DFT results

When CdIn2S4 in Fd-3m, #227 (on the r2SCAN structure) is calculated with r2SCAN with independent particles and HSE06's gap, the ion-clamped dielectric constant is 6.19. In experiments on CdIn2S4 (Fd-3m), the electronic permittivity is 6.5.
When Ti3SiC2 in P6_3/mmc, #194 is calculated with RPBE, the volume is 12.3 Å³/atom. In the lab, it shows a volume of 11.89 Å³/atom (diffraction).
When Ni2ZrAl in Fm-3m is calculated with r2SCANh, the volume is 14.0 Å³/atom.
When Pb3Bi(PO4)3 in Cc is calculated with r2SCAN meta-GGA, the E_coh is 4.97 eV/atom.